Computed values

CdMg3O4 (Pm) was studied in DFT (PBEsol), where its atomic volume equals 12.9 Å^3/atom.
ZrTi2TaSi8 (Pmm2) was studied in MACE-MPA-0 (machine-learned potential), where its enthalpy of formation equals -0.53 eV atom⁻¹.
wüstite (FeO) was studied in DFT (PBE), where its average DOS within approximately ±0.4 eV of the Fermi level equals 0.766 states/eV per atom, its spin polarisation of the electronic states near the Fermi level equals -89.20 % and its maximum local spin moment equals 3.619 μB. As measured, FeO (Fm-3m) has an ordered moment of 4.03 μB (for Fe, for the composition Fe₀.₉₉O, at 8 K, by neutron diffraction, on a powder).
Within DFT (PBE), CsYZnTe3 (cesium yttrium zinc telluride) (Cmcm) is found to have a G_H of 9.53 GPa, a Young's modulus (Voigt–Reuss–Hill average) of 24.25 GPa, a Poisson's ratio (Voigt–Reuss–Hill average) of 0.272, a polycrystalline longitudinal sound velocity of 2.484 km/s, a v_t (polycrystal) of 1.391 km/s and an elastic Debye temperature θ_D of 137.6 K.